DFT-PBEsol predicts that FeCo6 (Cmcm) has a mean density of states in a window of roughly ±0.4 eV centred on EF of 1.184 states/eV per atom, a degree of spin polarisation around EF of -51.16 % and a largest single-site spin moment (m_max) of 2.309 μB.
DFT-PBE predicts that InScN2 (R3m) has a B0 of 131 GPa.
optB88-vdW predicts that Mo2STe3 (Imm2) (+0.5% biaxial strain in the (010) plane) (remark: doubtful) has a hole effective mass (harmonic mean over directions) of 0.982 m_0.
DFT (LDA) predicts that C8Mo3Si5 (P3m1) has a mean density of states in a window of roughly ±0.4 eV centred on EF of 0.396 states/eV per atom.
r2SCAN+D3(BJ)-ATM predicts that NaSbSTe (Pmm2) has a calculated energy band gap of 0.00 eV.
DFT-r2SCAN predicts that SiO2 (P6422) (-2.4% biaxial strain in the (0001) plane, other dimensions held) (remark: doubtful) has a hole effective mass (harmonic mean over directions) of 2.255 m_0.
MACE-MPA-0 (machine-learned potential) gives anatase titanium(IV) oxide (+1.2% (001) biaxial strain) an atomic volume of 11.9 Å³ per atom. As measured, unstrained TiO2 (I41/amd) has a volume of 11.37 Å³/atom (298 K, diffraction).
DFT (LDA) gives ordered Ta0.5Nb0.5C (P-6m2) a unit-cell parameter a of 3.662 angstrom, a c-axis lattice parameter of 4.366 angstrom, a crystallographic density Dx of 9.758 g/cm3, a mean distance to the closest neighbouring atom of 2.114 angstrom, a minimum distance from C to its nearest neighbors of 2.114 angstrom and a maximum first-shell C–neighbour separation r_max of 2.183 angstrom.
DFT-PBE predicts that HfO4Sn (P4/mmm) has a crystallographic density Dx of 8.945 g/cm3, a mean distance to the closest neighbouring atom of 2.212 angstrom, a unit-cell parameter a of 3.620 angstrom, a c-axis lattice parameter of 5.118 angstrom and a mean distance d_avg of the 8 nearest atoms from the Sn site of 2.223 angstrom.
DFT (LDA) predicts that ordered In0.5Ga0.5As (P3m1) has a formation energy of -0.23 eV per atom.
TPSS predicts that CGe2PbSi2 (Imm2) has a formation energy of 0.41 eV per atom.
SevenNet-l3i5 (machine-learned potential) gives SnGeSi14 (P-4m2) a wavenumber of the lowest-lying optical phonon at the Brillouin zone centre (negative if imaginary) of 94.85 1/cm.
RPBE gives an atomically thin sheet of TiS2 (titanium disulphide) (remark: doubtful) a wavenumber of the lowest-lying optical phonon at the Brillouin zone centre (negative if imaginary) of 85.20 1/cm.
DFT-r2SCAN predicts that c-elemental silicon has a calculated direct band gap of 2.718 eV. In experiments on it, the smallest direct gap is 3.4 eV (diamond, approximate).
rev-vdW-DF2 predicts that NbReS2Se2 (P-6m2) has a total magnetic moment per atom of 0.05 μB/atom.
HSE06@PBE predicts that GeO6Si2 (C222) (+2% (100) biaxial strain) has a calculated energy band gap of 6.33 eV.
WC gives TiTaC2 (R-3m) a mean density of states in a window of roughly ±0.2 eV centred on EF of 0.294 states/eV per atom and an average vF of 6.809 10⁵ m/s.
GFN1-xTB (tight binding) gives GeSi5 (C2/m) (-1% axial strain in the [001] direction) a calculated direct band gap of 0.472 eV.
DFT-PBEsol gives AlAsGaSb (Pm) a formation energy of -0.21 eV per atom.
PBE+D3 predicts that SSeSn (P2/m) (remark: without LO-TO splitting) has a highest optical phonon frequency at Γ of 298 1/cm.
EAM (force field) predicts that L12 AgPt3 has a wavenumber of the lowest-lying optical phonon at the Brillouin zone centre (negative if imaginary) of 103.6 1/cm.
GW (G0W0 from PBE) gives K2PdC2 (P-3m1) (-2.25% biaxial strain in the (10-10) plane) a calculated energy band gap of 1.79 eV. Experimentally, K2PdC2 (P-3m1) has an optical gap of 2.55 eV (at the absorption edge's inflection point, at an unstated temperature, by diffuse reflectance, on a powder).
PET-OMat-S (machine-learned potential) predicts that Ir2NbO8V (Pm) (remark: without LO-TO splitting) has a highest optical phonon frequency at Γ of 731 1/cm.
DFT-PBEsol predicts that Cr2WMoN4 (P3m1) (remark: doubtful) has an atomic volume of 8.9 Å³ per atom.
PET-OMat-S (machine-learned potential) gives B2 ruthenium monosilicide (+1% (001) biaxial strain) (remark: without LO-TO splitting) a highest optical phonon frequency at Γ of 218 1/cm.
DFT-PBE gives O8SbSi2Ta (I-4m2) a formation energy of -2.34 eV per atom.
MACE-MPA-0 (machine-learned potential) predicts that Cd3SiTe (Pmmm) (remark: doubtful: it relaxed to a cell whose proportions differ from the given one's by over 8%; without LO-TO splitting) has a highest optical phonon frequency at Γ of 262 1/cm.
DFT-PBEsol gives Mg3ZnS4 (R-3m) (at 6 GPa) an atomic volume of 15.9 Å³ per atom.
PET-MAD-S 1.6 (machine-learned potential) gives Lu6ZnGeC2 (P4/mmm) a C44 of 62.89 GPa.
GLLB-SC gives AlSiGeTaO8 (I-4m2) an electron effective mass m* of 1.24 m_0.
revPBE predicts that PdNi3 (C2/m) has a total magnetic moment per atom of 0.60 μB/atom. In the lab, Ni0.75Pd0.25 (alloy, Fm-3m) shows a saturation moment per atom of 0.59 μB.
PET-MAD-S 1.6 (machine-learned potential) gives TaN (tantalum(III) nitride) (P-6m2) (in the unit cell of WN) a wavenumber of the lowest-lying optical phonon at the Brillouin zone centre (negative if imaginary) of 545.1 1/cm.